Calculations on MgAu<sub>2</sub>Ga (P6<sub>3</sub>/mmc) with LDA (remark: doubtful: it includes the strain energy of another functional's geometry) yield a ΔH<sub>f</sub> of -0.48 eV atom⁻¹.
With optPBE-vdW, we obtain for Co<sub>5</sub>Pd<sub>3</sub> (R3m) (spins ferromagnetic) a magnetic moment per atom of 1.21 μB/atom.
Calculations on Sr<sub>3</sub>CuIrO<sub>6</sub> (C2/c) with r²SCAN (remark: doubtful: it includes the strain energy of another functional's geometry) yield a ΔH<sub>f</sub> of -2.11 eV atom⁻¹.
Calculations on alpha-quartz SiO2 (P3121) with PBEsol yield an energy relative to the P6222 phase of -5.44 meV/atom.
With PET-OMat-S (machine-learned potential), we obtain for PtPd<sub>2</sub>Al (P4/mmm) an incompressibility of 183 GPa.
Calculations on Ba<sub>2</sub>MgAg<sub>3</sub>Sn<sub>4</sub> (P-4m2) with PBEsol yield a volume per atom of 26.2 Å³ per atom.
Calculations on V2WO8 (P1) (P1 order with 75% unlike pairs) with r²SCAN yield a volume per atom of 12.7 Å³ per atom.
Calculations on IrGe (F-43m) with vdW-DF2 yield a DOS within ~0.2 eV of E<sub>F</sub> of 0.523 states/eV per atom, an average v<sub>F</sub> of 6.800 10⁵ m/s, a G<sub>Hill</sub> of 16.44 GPa, a polycrystalline Young's modulus (Hill) of 46.68 GPa, an energy relative to the Pnma phase of 149.7 meV/atom and a Poisson's ratio (Voigt–Reuss–Hill average) of 0.419.
Calculations on Ba<sub>3</sub>YZn<sub>4</sub> (P4/mmm) with r²SCAN yield a volume per atom of 30.4 Å³ per atom.
With LAK, we obtain for LiCu<sub>3</sub>ZrTe<sub>4</sub> (P-43m) a ΔH<sub>f</sub> of -0.60 eV atom⁻¹.
Calculations on Nb4W2Mo3 (P-3m1) with vdW-DF-C09 (remark: doubtful) yield a DOS within ~0.2 eV of E<sub>F</sub> of 0.567 states/eV per atom.
Calculations on La<sub>5</sub>Pb<sub>2</sub>O<sub>12</sub> (C2/m) with r2SCAN+rVV10 yield a volume per atom of 16.3 Å³ per atom.
Calculations on Fe2P-type Pd<sub>2</sub>Si (-3% biaxial strain in the (11-20) plane, other dimensions held) with LDA yield a DOS within ~0.2 eV of E<sub>F</sub> of 0.193 states/eV per atom.
Calculations on CaLu<sub>2</sub>O<sub>4</sub> (Fd-3m) with r²SCAN yield an incompressibility of 127 GPa.
In the lab, unstrained NbS (P63/mmc) shows a volume of 15.42 Å³/atom (diffraction). With r²SCAN, we obtain for NiAs-type NbS (+3% uniaxial strain along [1-100]) a volume per atom of 15.8 Å³ per atom.
In the lab, AlSb (F-43m) shows a formation enthalpy of -50.4 kJ/mol. Calculations on AlSb (P6<sub>3</sub>/mmc) with HSE06 (remark: doubtful: it includes the strain energy of another functional's geometry) yield a ΔH<sub>f</sub> of -0.02 eV atom⁻¹.
With HSE06, we obtain for BaIrBi<sub>2</sub> (Cmcm) a calculated E<sub>g</sub> of 0.00 eV.
Calculations on ZnInPO (Pmc2<sub>1</sub>) (-2.25% uniaxial strain along [100]) with HSE06 (remark: doubtful) yield a calculated E<sub>g</sub>^dir of 0.300 eV.
Calculations on Co<sub>2</sub>AlSi<sub>2</sub> (P-3m1) with WC yield a DOS within ~0.2 eV of E<sub>F</sub> of 0.294 states/eV per atom.
With HSE06, we obtain for NaNbO<sub>3</sub> (P4mm) (+3.6% shear strain between [001] and [110]) a ⟨d<sub>NN</sub>⟩ of 1.991 Å, a shortest O–neighbor distance in the first coordination shell of 1.823 Å and a distance from O to its farthest first-shell neighbor of 2.022 Å.
With r²SCAN, we obtain for Mo<sub>2</sub>Ni (I4/mcm) a volume per atom of 14.0 Å³ per atom.
With EAM (force field), we obtain for Mo<sub>5</sub>CoPd<sub>3</sub>Pt (Pmm2) (remark: without LO-TO splitting) a top zone-centre optical mode of 201 1/cm.
With r²SCAN, we obtain for Ag<sub>2</sub>MnSiSSe<sub>3</sub> (Cm) a lowest ω<sub>opt</sub>(Γ) (< 0 if imaginary) of 40.66 1/cm.
Calculations on CdHgS2 (R3m) (-0.75% biaxial strain in the (10-10) plane) with ωB97X yield a calculated E<sub>g</sub>^dir of 5.438 eV.
Calculations on LaCe<sub>2</sub>In<sub>2</sub> (Imm2) (-1.6% uniaxial strain along [100]) with PBEsol yield a volume per atom of 28.5 Å³ per atom.
Calculations on SrAuGe<sub>2</sub> (Cmcm) (+2% biaxial strain in the (001) plane) with r²SCAN yield a DOS within ~0.2 eV of E<sub>F</sub> of 0.324 states/eV per atom, an energy relative to the unstrained structure of 2.901 meV/atom and an average of the two in-plane principal stresses (tension taken as positive) of 1.288 GPa.
With PET-OMAD-S (machine-learned potential), we obtain for CdSnSTe (P4/mmm) (at 2 GPa) a volume per atom of 24.7 Å³ per atom.
With r²SCAN, we obtain for Zr<sub>3</sub>Pd<sub>5</sub> (P4/mmm) (+1.5% uniaxial strain along [110]) a DOS within ~0.2 eV of E<sub>F</sub> of 0.497 states/eV per atom, an energy relative to the unstrained structure of 2.480 meV/atom and a longitudinal stress in uniaxial tension (+) or compression (−) of 3.050 GPa.
Calculations on Zn<sub>2</sub>GeVP<sub>4</sub> (I-4) (on the lattice of Zn2GeSiP4) with r²SCAN yield a DOS within ~0.2 eV of E<sub>F</sub> of 0.189 states/eV per atom, a spin polarization around the Fermi energy of 100 % and a maximum local spin moment of 1.084 μB.
In the lab, PtGa (B20, P213) shows a band gap of 0 eV (a metal, no gap). Calculations on PtGa (R-3m) with LDA yield a calculated E<sub>g</sub> of 0.00 eV.
Calculations on Ba2Mg4CoPt (Amm2) (Amm2 order with 44% unlike pairs) with SOGGA11 (remark: doubtful: it includes the strain energy of another functional's geometry) yield a ΔH<sub>f</sub> of -0.25 eV atom⁻¹.
Calculations on Mg<sub>2</sub>Pt<sub>4</sub>B (Cmmm) (at 6 GPa) with r²SCAN yield a volume per atom of 14.4 Å³ per atom.